Task: estimate the r²SCAN result for the (110) surface of Ta3Ge (space group P42/n).
Answer: work function 3.74 eV

Q: What does B3LYP give for Rh15Ir(BO3)16 (space group R-3)?
A: The formation energy is -1.85 eV per atom.

Task: estimate the r²SCAN result for PtAg3 (space group I4/mmm).
Answer: formation energy -0.01 eV per atom

Task: estimate the HSE06 result for strontium hexagallate (space group P63mc).
Answer: calculated band gap 4.02 eV

Q: What does the study of adsorption in HSE06+D4 (starting from r2SCAN's structures) give for nickel metavanadate(010) surface (space group P-1)?
A: The adsorption energy of CO by HSE06+D4 is -0.17 eV.

Task: estimate the r2SCAN+rVV10 result for zinc-blende cadmium sulphide(110) surface.
Answer: semilocal electron affinity 4.78 eV and semilocal ionisation energy 6.29 eV
Measurements on CdS (P63mc) find an electron affinity of 4.8 eV (single crystal, photoemission). Measurements on CdS (phase not stated) find an ionisation energy of 6.7 eV (single crystal, (110) face, 1x1 surface).

Q: What does r²SCAN give for Ti2CuHg (space group P4mm)?
A: The volume is 16.4 Å³ per atom.

Q: What does HSE06 give for CaZn3Al2Ta2O12 (space group Pn-3)?
A: The calculated least direct gap is 5.64 eV.

Q: What does r²SCAN give for the (11-20) surface of Nb3S4 (space group P63/m)?
A: The surface energy is 0.92 J/m².

Q: What does r2SCAN+rVV10, with faces that a learned potential relaxed and DFT didn't give for CsIn2Te4 (space group C2/m)?
A: The formation energy of a 5 nm particle, from slabs that a learned potential relaxed and DFT didn't is -0.548 eV per atom.

Q: What does r²SCAN give for Zr7Te12 (space group P3m1)?
A: The bulk modulus is 42 GPa.

Task: estimate the r²SCAN result for Cs18Ti4O17 (space group P21/c).
Answer: volume 25.9 Å³ per atom